Simulation summary

Ca3BiTe [Cmce] was studied in r2SCAN+rVV10 (remark: without LO-TO splitting), where its highest-frequency Γ mode without LO–TO splitting equals 230 cm-1.

Within r2SCAN+U, NiTeO4 [P21/c] (remark: without LO-TO splitting) is found to have a highest-frequency Γ mode without LO–TO splitting of 767 cm-1.

CoTc2O8 [P-3m1] was studied in r2SCAN+U+rVV10 (remark: has imaginary modes; without LO-TO splitting), where its highest-frequency Γ mode without LO–TO splitting equals 979 cm-1.

ScIn2F5 [C2/c] was studied in DFT (r2SCAN) (remark: has imaginary modes; without LO-TO splitting), where its highest-frequency Γ mode without LO–TO splitting equals 537 cm-1.

Within DFT (r2SCAN), Ba2CrN3 [P-1] (remark: without LO-TO splitting) is found to have a highest-frequency Γ mode without LO–TO splitting of 855 cm-1.

Within r2SCAN+U, 1:2 ordered perovskite Ba3CoNb2O9 (remark: without LO-TO splitting) is found to have a highest-frequency Γ mode without LO–TO splitting of 785 cm-1. In experiments on it, the highest zone-centre phonon is 780 cm⁻¹ (polycrystal, Raman).

Within DFT (r2SCAN), Ba6Mg7H26 [Immm] (remark: without LO-TO splitting) is found to have a highest-frequency Γ mode without LO–TO splitting of 1406 cm-1.

Within DFT (r2SCAN), alpha-Li3N (remark: has imaginary modes; without LO-TO splitting) is found to have a highest-frequency Γ mode without LO–TO splitting of 681 cm-1.

Hg2Zn2OF6 [Fd-3m] was studied in DFT (r2SCAN) (remark: without LO-TO splitting), where its highest-frequency Γ mode without LO–TO splitting equals 501 cm-1.

GeP2S6 [R3] was studied in r2SCAN+rVV10 (remark: without LO-TO splitting), where its highest-frequency Γ mode without LO–TO splitting equals 560 cm-1.

Cs4CaMg3F12 [R-3m] was studied in DFT (r2SCAN) (remark: without LO-TO splitting), where its highest-frequency Γ mode without LO–TO splitting equals 546 cm-1.

Ga2SeS2 [Imm2] was studied in DFT (r2SCAN) (remark: without LO-TO splitting), where its highest-frequency Γ mode without LO–TO splitting equals 340 cm-1.